Computed values

When a Hᵢ center in orthorhombic LiYTe₅ (Cmcm) is calculated with DFT (r2SCAN), the binding energy of one added H atom is -0.59 eV, the volume that one added H atom takes up is 9.5 Å³ and the change of the cell's net moment with one H atom added is 0.00 μB.
We ran DFT (r2SCAN) on tetragonal PdSe (P4₂/mmc) and found that its volume is 22 Å³/atom. When PdSe (P42/mbc) is measured, the volume is 19.50 Å³/atom (153 K, diffraction).
When tetragonal KAg₂VO₄ (I4̄2m) is calculated with r²SCAN+rVV10, the net moment is 0.0 μB/atom.
When tetragonal Ca₂NF (I4₁/amd) is calculated with DD-RSH-CAM, the calculated band gap by DD-RSH-CAM is 3.59 eV.
When tetragonal Ba₂Sc₈Ir₅Cu₃ (P4/nmm) is calculated with DFT (r2SCAN), the density is 7.52 g/cm³, the energy above competing phases is 24 meV/atom, the cohesive energy is 5.36 eV/atom and the states at Fermi level is 0.51 per eV per atom.
When the (521) facet of orthorhombic Zn₅O₄F₂ (Pnnm) is calculated with DFT (r2SCAN), the surface energy is 1.0 J/m2.
We ran DFT (r2SCAN) on a Vac_O× center in orthorhombic GaVO₄ (Cmcm) (O-rich conditions) and found that its defect formation energy is 5.0 eV.
When the (111) facet of tetragonal PtCu₂Zn (P4/mmm) (sites: 1) is calculated with RPA, on RPBE's structures, the adsorption energy of H in the RPA is -0.52 eV.
When the (0001) facet of rhombohedral CoZr₁₆Br₃₁ (R3m) is calculated with r²SCAN+rVV10, the surface energy is 0.1 J/m2.
We ran DFT (r2SCAN) on the (11-21) surface of ErNiIn (P-62m) (no spin) and found that its surface energy is 1.2 J/m2.
We ran G0W0 with spin-orbit coupling on orthorhombic Hg₃Zn₂Be₅Te₁₀ (C222) and found that its calculated band gap is 2.0 eV.
When orthorhombic Fe₂Pd₇ (Fmmm) is calculated with DFT (r2SCAN), the energy of formation is -0.2 eV/atom.
We ran DFT (r2SCAN) on triclinic GaAl₁₂ (P1̄) and found that its density is 3.14 g/cm³, its energy above competing phases is 15 meV/atom, its cohesive energy is 3.52 eV/atom and its states at Fermi level is 0.36 per eV per atom.
We ran DFT (r2SCAN) on the (100) facet of tetragonal Fe₇Al (I4/mmm) and found that its surface energy is 2.4 J/m2.
We ran r²SCAN+rVV10 on the (100) surface of BaHo2Te4 (Pnma) (against: TiO2) (remark: 4f levels left out) and found that its semilocal ionisation energy is 4.22 eV and its semilocal electron affinity is 3.20 eV.
We ran r²SCAN+U+rVV10 on triclinic Pb₂Mn₅O₁₂ (P1̄) and found that its net moment is 0.8 μB/atom.
We ran hybrid DFT (HSE06) on monoclinic CaAl₂O₄ (P2₁/m) and found that its calculated least direct gap is 6.45 eV and its density is 3.49 g/cm³. As measured, CaAl2O4 (monoclinic, P21/c) has a density of 2.98 g/cm³ (298 K).
When the (111) surface of D022 NbPd3 (I4/mmm) is calculated with DFT (r2SCAN), the work function is 4.5 eV.
We ran vdW-DF-cx on monoclinic TiTe₃ (P2₁/m) and found that its density is 6.83 g/cm³, its energy above competing phases is 17 meV/atom and its states at Fermi level is 0.39 per eV per atom.
We ran DFT (r2SCAN) on triclinic Ta₁₁O₂ (P1) and found that its bulk modulus is 226 GPa.
When Na2AgAl13Te20 (P1) is calculated with DFT (r2SCAN), the energy of formation is -0.6 eV/atom.
When triclinic CdAl₃PbAs₅ (P1) is calculated with DFT (r2SCAN), the calculated band gap is 0.8 eV.
When Zn9O8F2 (P-4m2) is calculated with DD-RSH-CAM with spin-orbit coupling, the calculated band gap is 4.2 eV.
We ran hybrid DFT (HSE06) on Ra4BaO5 (I4/m) and found that its calculated least direct gap is 3.09 eV.